Simulation summary

Sc2InGaO6 [R3, no. 146], -2.25% uniaxial strain along [11-20], other dimensions held | DFT (PBE) | computed minimum direct band gap: 3.396 eV
Pb2SSe [P-4m2, no. 115] | AM05 | computed minimum direct band gap: 0.949 eV; vs expt.: PbS0.5Se0.5 (alloy, Fm-3m): band gap 0.33 eV (300 K)
K2BaMgP2O8 [P-3m1, no. 164], -1.5% biaxial strain in the (0001) plane, other dimensions held | DFT (PBEsol) | computed minimum direct band gap: 5.719 eV
La4N3F3 [P2/m] | HSEsol | computed minimum direct band gap: 2.036 eV
GaTe, nanosheet | WC | computed minimum direct band gap: 1.638 eV
Ge5Si3 [P3m1], +3% biaxial strain in the (0001) plane | GFN1-xTB (tight binding) | computed minimum direct band gap: 0.438 eV
Cu3TaAs2I2 [Cmm2], +1.5% biaxial strain in the (010) plane | PW91 | computed minimum direct band gap: 0.796 eV
Cs2CuNbSe4 [Fddd, no. 70] | HSEsol | computed minimum direct band gap: 2.868 eV
Al4Se3S [P3m1, no. 156], +1.5% biaxial strain in the (0001) plane | PBE0@PBE | computed minimum direct band gap: 3.381 eV
Y2GaAlN4 [P2/m, no. 10], on the lattice of Y2ScAlN4 | GW (G0W0@PBE) | computed minimum direct band gap: 1.831 eV
NaCl-type KI | GW (G0W0@PBE) | computed minimum direct band gap: 6.269 eV; vs expt.: band gap 6.3 eV (direct)
Pb2ZrSnO6 [P4/mmm, no. 123] | hybrid DFT (HSE06) | computed minimum direct band gap: 3.515 eV
MgZnO2 [P3m1, no. 156], +3.6% biaxial strain in the (0001) plane | GLLB-SC | computed minimum direct band gap: 3.784 eV; vs expt.: MgZnO2 (alloy, P63mc): band gap 4.5 eV (film)
rutile TiO2 [P42/mnm] | GW (G0W0@PBEsol) | computed minimum direct band gap: 3.357 eV; vs expt.: smallest direct gap 3.2 eV (rutile)
OsGe [P213, no. 198] | HSE06@PBE | computed minimum direct band gap: 0.839 eV
ZrTeO4 [Cmmm] | PBE0@PBE | computed minimum direct band gap: 3.356 eV